cubic perovskite calcium metastannate, at 1.5 GPa | HSEsol | theoretical direct band gap: 4.523 eV
InGa3As4 [Amm2], +3% biaxial strain in the (001) plane | B3PW91 | theoretical direct band gap: 0.668 eV [experiment: In0.25Ga0.75As (alloy, F-43m): band gap = 1.18 eV (film, strained on GaAs, optical measurement)]
RbGaF4 [I-4m2], on the lattice of CsGaF4 | DFT (PBEsol) | theoretical direct band gap: 5.170 eV
hexagonal lanthanum trichloride [P6₃/m] | HSE06@PBE | theoretical direct band gap: 6.744 eV [experiment: band gap = 7.0 eV]
ScBiAl₂O₆ [P4/mmm] | GW (G₀W₀@PBEsol) | theoretical direct band gap: 3.836 eV
Ga4PAsSb2 [Cm], -2% biaxial strain in the (001) plane | SCAN (remark: doubtful: the gap is so narrow that the bands may be crossed or inverted) | theoretical direct band gap: 0.080 eV
Hf3TiS8 [P2/m] | PBE+D3(BJ) | theoretical direct band gap: 0.488 eV
YAH (yttrium monoaluminate) | PBE0@PBE | theoretical direct band gap: 6.478 eV
cubic SrTiO3 [Pm-3m], +0.8% biaxial strain in the (110) plane | GW (G₀W₀@PBE) | theoretical direct band gap: 3.575 eV [experiment: unstrained SrTiO3 (perovskite, Pm-3m): smallest direct gap = 3.75 eV (ellipsometry)]
CuBiBr4 [R-3m] | DFT (PBE) | theoretical direct band gap: 0.738 eV
LiScBr₄ [Cmmm] | DFT (r2SCAN) | theoretical direct band gap: 2.450 eV
ordered Hf₀.₂₅Zr₀.₇₅O₂ [Amm2] | hybrid DFT (HSE06) | theoretical direct band gap: 5.939 eV
ordered ZnSe₀.₄Te₀.₆ [Cm] | GLLB-SC | theoretical direct band gap: 1.534 eV
cubic lutetium sesquioxide | r2SCAN+D3(BJ) | theoretical direct band gap: 4.114 eV [experiment: band gap = 5.8 eV (cubic)]
cubic titanium(IV) oxide [Fm3̄m] | PW91 | theoretical direct band gap: 1.833 eV [experiment: TiO2 (anatase, I41/amd): smallest direct gap = 3.98 eV (experiment quoted from earlier work)]
YInN₂ [R3̄m] | B3LYP | theoretical direct band gap: 3.497 eV
ordered Si₀.₅Sn₀.₅ [P6₃mc], at 2 GPa | DFT (LDA) | theoretical direct band gap: 0.206 eV
MgZn2O3 [P3m1] | AM05 | theoretical direct band gap: 1.259 eV [experiment: MgZn2O3 (alloy, P63mc): band gap = 3.99 eV (film, optical transmission)]
Zn2SnGeO6 [R3] | DFT (PBEsol) | theoretical direct band gap: 1.384 eV
CaZn₂P₂ [P3̄m1] | DFT (r2SCAN) | theoretical direct band gap: 1.482 eV
Mg₂ZnO₃ [P3̄m1], +2.4% biaxial strain parallel to (0001) | DFT (r2SCAN) | theoretical direct band gap: 3.584 eV
cubic trilithium bismuthide [Fm3̄m] | RPBE | theoretical direct band gap: 0.850 eV
SnF₂ (tin difluoride) [P4₁2₁2] | WC | theoretical direct band gap: 3.785 eV
Cd₄SiS₆ [Cc], +4.5% shear deformation between [010] and [001] | HSE06@PBE | theoretical direct band gap: 2.489 eV [experiment: unstrained Cd4SiS6 (monoclinic, Cc): band gap = 2.75 eV]